When Ca3Cr2Si3O12 in Ia-3d is calculated with PBE+D3, the Cr spin moment is 2.38 Bohr magnetons.

We ran vdW-DF2 on YB4 in P4/mbm and found that its volume per atom is 10 Å3/atom. In experiments on it, the volume is 10.16 Å³/atom (diffraction).

We ran RPBE on Cs2SnP2Se6 in P21/c (remark: it relaxed far from the starting structure) and found that its volume per atom is 41 Å3/atom. As measured, it has a volume of 32.97 Å³/atom (293 K, diffraction).

When BaLa2ZnO5 in I4/mcm is calculated with r2SCAN0, the ε∞ is 3.98.

When body-centered cubic Mo is calculated with rVV10, the bulk modulus is 253 GPa. As measured, it has a bulk modulus of 259.77 GPa (cubic, 298 K).

When tetragonal LaOCl in P4/nmm is calculated with vdW-DF-cx, the formation energy per atom is -3.4 eV/atom. In experiments on LaOCl (P4/nmm), the formation enthalpy is -1014 kJ/mol (powder, average of published experimental values).

When NaCl-type SrTe is calculated with LDA, the C33 is 96.4 GPa, the C44 is 15.6 GPa and the C66 is 15.6 GPa.

When NbF5 in C2/m is calculated with HSE06 (remark: it relaxed far from the starting structure), the calculated energy gap is 7.2 eV.

When cubic AlAs is calculated with r2SCAN+D4, the speed of sound for longitudinal waves is 6.08 km s⁻¹, the transverse acoustic velocity is 3.48 km s⁻¹ and the Debye characteristic temperature is 404 K. Measurements on it find a longitudinal speed of sound of 5.7 km/s (approximate, derived from GaAs/AlAs superlattice line frequencies with elastic model, along growth axis, Raman folded acoustic phonons) and a Debye temperature of 417 K (sphalerite).

When K2ReH9 in P-62m is calculated with vdW-DF2, the formation energy per atom is -0.3 eV/atom.

When NdVO4 in I41/amd is calculated with revTPSS, the formation energy per atom is -3.0 eV/atom.

We ran LDA on rock salt KI (remark: without LO-TO splitting) and found that its ω_max(Γ) is 115 cm⁻¹. In the lab, KI (Fm-3m) shows a highest zone-centre phonon of 101 cm⁻¹ (film, far-infrared transmission).